CrMoCSi (R3m) / SevenNet-l3i5 (machine-learned potential) (remark: without LO-TO splitting) / maximum zone-center phonon frequency (no LO-TO splitting) 588 cm⁻¹
rock salt hafnium(IV) carbide, -2.4% biaxial strain in the (001) plane / PET-OMat-S (machine-learned potential) (remark: without LO-TO splitting) / maximum zone-center phonon frequency (no LO-TO splitting) 452 cm⁻¹
α-GeTe (R3m) / PBEsol (remark: without LO-TO splitting) / maximum zone-center phonon frequency (no LO-TO splitting) 119 cm⁻¹; vs lab value: highest zone-centre phonon 127 cm⁻¹ (rhombohedral ferroelectric, Raman scattering)
CoMoP$_2$ (P$\bar{3}$m1) / MACE-MPA-0 (machine-learned potential) (remark: without LO-TO splitting) / maximum zone-center phonon frequency (no LO-TO splitting) 360 cm⁻¹
Bi$_3$GaIn$_2$ (Imm2) / PBEsol (remark: without LO-TO splitting) / maximum zone-center phonon frequency (no LO-TO splitting) 170 cm⁻¹
cupric telluride, atomically thin sheet, +0.5% biaxial strain in its plane / PBEsol (remark: without LO-TO splitting) / maximum zone-center phonon frequency (no LO-TO splitting) 215 cm⁻¹
TaNbCN (P4/mmm) / PBEsol (remark: without LO-TO splitting) / maximum zone-center phonon frequency (no LO-TO splitting) 573 cm⁻¹
ZnHgSSe (R3m), -3.6% uniaxial strain along [0001], other dimensions held / LDA (remark: without LO-TO splitting) / maximum zone-center phonon frequency (no LO-TO splitting) 322 cm⁻¹
ordered Sn$_{0.75}$Si$_{0.25}$C (P$\bar{4}$3m), -0.75% biaxial strain in the (001) plane / PBEsol (remark: without LO-TO splitting) / maximum zone-center phonon frequency (no LO-TO splitting) 700 cm⁻¹
wurtzite InSb (P63mc), -2% biaxial strain in the (0001) plane / PET-OMAD-S (machine-learned potential) (remark: without LO-TO splitting) / maximum zone-center phonon frequency (no LO-TO splitting) 180 cm⁻¹; vs lab value: unstrained InSb (zinc blende, F-43m): highest zone-centre phonon 180 cm⁻¹ (Raman spectroscopy)
willemite-II Si3N4 (I-43d), +3.38% shear strain between [001] and [110] / PBE (remark: without LO-TO splitting) / maximum zone-center phonon frequency (no LO-TO splitting) 917 cm⁻¹; vs lab value: unstrained Si3N4 (P63/m): highest zone-centre phonon 1047 cm⁻¹ (Raman)
ReMoTe$_4$ (Cm) / optB88-vdW (remark: without LO-TO splitting) / maximum zone-center phonon frequency (no LO-TO splitting) 245 cm⁻¹
tungsten(IV) sulfide (P6$_3$/mmc), +4.5% biaxial strain in the (0001) plane, other dimensions held / PBE+D3(BJ) (remark: without LO-TO splitting) / maximum zone-center phonon frequency (no LO-TO splitting) 413 cm⁻¹; vs lab value: WS2 (P63/mmc): highest zone-centre phonon 438 cm⁻¹ (at 300 K, by infrared reflectance, on a pressed pellet)
Na3Cl2Br (I4/mmm), +3% biaxial strain in the (110) plane, other dimensions held / PW91 (remark: without LO-TO splitting) / maximum zone-center phonon frequency (no LO-TO splitting) 171 cm⁻¹
rutile tin(IV) oxide / LDA (remark: without LO-TO splitting) / maximum zone-center phonon frequency (no LO-TO splitting) 745 cm⁻¹; vs lab value: highest zone-centre phonon 782 cm⁻¹ (rutile, single crystal, B2g)
Cs2SnI6 (Fm-3m), +2% uniaxial strain along [001] / LDA (remark: without LO-TO splitting) / maximum zone-center phonon frequency (no LO-TO splitting) 164 cm⁻¹
tetragonal hafnium(IV) oxide, +3% uniaxial strain along [100], other dimensions held / PET-OMAD-S (machine-learned potential) (remark: without LO-TO splitting) / maximum zone-center phonon frequency (no LO-TO splitting) 629 cm⁻¹; vs lab value: unstrained HfO2 (monoclinic, P21/c): highest zone-centre phonon 774 cm⁻¹ (highest Raman-active mode, Raman spectroscopy)
BiCsSeTe (Pmm2) / SevenNet-l3i5 (machine-learned potential) (remark: without LO-TO splitting) / maximum zone-center phonon frequency (no LO-TO splitting) 117 cm⁻¹
MgAg2In (Fm-3m) / PBE (remark: without LO-TO splitting) / maximum zone-center phonon frequency (no LO-TO splitting) 195 cm⁻¹
zinc blende indium mononitride, -3% biaxial strain in the (001) plane / PET-OMAD-S+D3(BJ) (machine-learned potential) (remark: without LO-TO splitting) / maximum zone-center phonon frequency (no LO-TO splitting) 507 cm⁻¹; vs lab value: InN (F-43m): highest zone-centre phonon 457 cm⁻¹ (film, Raman scattering)
1T-palladium ditelluride, at 4 GPa / PET-MAD-S 1.6 (machine-learned potential) (remark: without LO-TO splitting) / maximum zone-center phonon frequency (no LO-TO splitting) 186 cm⁻¹
zirconium(IV) telluride, atomically thin sheet / PBEsol (remark: without LO-TO splitting) / maximum zone-center phonon frequency (no LO-TO splitting) 217 cm⁻¹
Al$_2$GaAs$_3$ (P3m1) / WC (remark: without LO-TO splitting) / maximum zone-center phonon frequency (no LO-TO splitting) 371 cm⁻¹
ordered Hf$_{0.5}$Zr$_{0.5}$O$_2$ (P$\bar{4}$m2), +1.5% shear strain between [001] and [110] / MACE-MPA-0+D3(BJ) (machine-learned potential) (remark: without LO-TO splitting) / maximum zone-center phonon frequency (no LO-TO splitting) 642 cm⁻¹
ordered HgSe$_{0.5}$Te$_{0.5}$ (P3m1) / PBE (remark: without LO-TO splitting) / maximum zone-center phonon frequency (no LO-TO splitting) 148 cm⁻¹
WSTe (R3m), at 1 GPa / PBE+D3(BJ) (remark: without LO-TO splitting) / maximum zone-center phonon frequency (no LO-TO splitting) 395 cm⁻¹
GaS, sheet, +3% uniaxial strain in its plane, at right angles to a shortest lattice vector / PBE (remark: without LO-TO splitting) / maximum zone-center phonon frequency (no LO-TO splitting) 350 cm⁻¹
plumbous iodide, atomically thin sheet, +2% biaxial strain in its plane / CHGNet 0.3.0 (machine-learned potential) (remark: without LO-TO splitting) / maximum zone-center phonon frequency (no LO-TO splitting) 64 cm⁻¹
C40 chromium disilicide, +3% uniaxial strain along [0001], other dimensions held / PBEsol (remark: without LO-TO splitting) / maximum zone-center phonon frequency (no LO-TO splitting) 456 cm⁻¹; vs lab value: CrSi2 (P6222): highest zone-centre phonon 456 cm⁻¹ (the highest Raman-active mode, at 295 K, by Raman spectroscopy, on a single crystal)
AgHgH3 (Pm-3m) / PET-MAD-S 1.6 (machine-learned potential) (remark: without LO-TO splitting) / maximum zone-center phonon frequency (no LO-TO splitting) 1226 cm⁻¹
InScY$_2$N$_4$ (P2/m) / PBEsol (remark: without LO-TO splitting) / maximum zone-center phonon frequency (no LO-TO splitting) 573 cm⁻¹
WPbLi$_2$O$_6$ (P4/m) / PET-MAD-S 1.6 (machine-learned potential) (remark: without LO-TO splitting) / maximum zone-center phonon frequency (no LO-TO splitting) 883 cm⁻¹